Computed values

r2SCAN+rVV10 gives Al on the Zn site in Cs₂MnZnF₆ in Fm3̄m (sublattice concentration 1/4) (remark: doubtful: the moment doesn't fit the electron count, so bands are partly filled on this k-mesh) a calculated maximum bandgap in the neighbourhood of the Fermi energy of 2.666 eV and a calculated gap between the highest occupied and lowest unoccupied levels of 0.000 eV.
hybrid DFT (HSE06) gives a neutral Au-on-K antisite in Cs₃KAu₂P₂ in Pm (32-site supercell) a calculated maximum bandgap in the neighbourhood of the Fermi energy of 0.833 eV and a calculated gap between the highest occupied and lowest unoccupied levels of 0.287 eV.
rVV10 predicts that Te on the Ni site in O1-nickel(IV) oxide in P3̄m1 (sublattice concentration 1/9) (remark: doubtful: the moment doesn't fit the electron count, so bands are partly filled on this k-mesh) has a calculated maximum bandgap in the neighbourhood of the Fermi energy of 0.522 eV and a calculated gap between the highest occupied and lowest unoccupied levels of 0.000 eV.
WC predicts that Sc on the Hf site in HfSnO₄ in I4̄m2 (sublattice concentration 1/5) has a calculated maximum bandgap in the neighbourhood of the Fermi energy of 2.989 eV and a calculated gap between the highest occupied and lowest unoccupied levels of 0.000 eV.
hybrid DFT (HSE06) predicts that Ca substituting for Ga in zinc-blende GaP in F-43m (1 in 16) has a calculated maximum bandgap in the neighbourhood of the Fermi energy of 2.215 eV and a calculated gap between the highest occupied and lowest unoccupied levels of 0.000 eV. As measured, undoped GaP (zincblende, F-43m) has a band gap of 2.3 eV (300 K).
hybrid DFT (HSE06) gives Hg on the Ga site in hexagonal YGaO₃ in P6₃cm (sublattice concentration 1/6) a calculated maximum bandgap in the neighbourhood of the Fermi energy of 2.849 eV, a calculated gap between the highest occupied and lowest unoccupied levels of 1.269 eV, a M_tot per cell of 1 μ_B and a maximum local spin moment of 0.198 μ_B.
DD-r2SCANH predicts that Au substituting for Ni in Ni2VPO7 in Cm (1 in 6) has a calculated maximum bandgap in the neighbourhood of the Fermi energy of 2.002 eV, a calculated gap between the highest occupied and lowest unoccupied levels of 2.002 eV, a M_tot per cell of 11 μ_B and a maximum local spin moment of 1.774 μ_B.
r2SCANh predicts that Zr2TiGeO8 in Cmm2 has a calculated maximum bandgap in the neighbourhood of the Fermi energy of 3.496 eV and a calculated gap between the highest occupied and lowest unoccupied levels of 3.496 eV.
GFN1-xTB (tight binding) gives O on the C site (site 3 of 3) in 6H-carborundum in P6₃mc (sublattice concentration 1/24) (remark: doubtful: the cell, or its vacuum, may be too small for this result) a calculated maximum bandgap in the neighbourhood of the Fermi energy of 0.860 eV and a calculated gap between the highest occupied and lowest unoccupied levels of 0.860 eV. Experimentally, undoped SiC (6H, P63mc) has a band gap of 2.9 eV (298 K).
hybrid DFT (HSE06) gives KCu3Se2 in C2/m a calculated maximum bandgap in the neighbourhood of the Fermi energy of 1.040 eV and a calculated gap between the highest occupied and lowest unoccupied levels of 1.040 eV.
HSE06+D3(BJ) gives Al substituting for Te in Bi2TeO5 in Aem2 (1 in 4) a calculated maximum bandgap in the neighbourhood of the Fermi energy of 1.611 eV, a calculated gap between the highest occupied and lowest unoccupied levels of 1.498 eV, a M_tot per cell of 1 μ_B and a maximum local spin moment of 0.227 μ_B. Experimentally, undoped Bi2TeO5 (Aem2) has a band gap of 3.21 eV.
DFT (LDA) predicts that Ga₇P₆As in Cm has a calculated maximum bandgap in the neighbourhood of the Fermi energy of 1.374 eV and a calculated gap between the highest occupied and lowest unoccupied levels of 1.374 eV.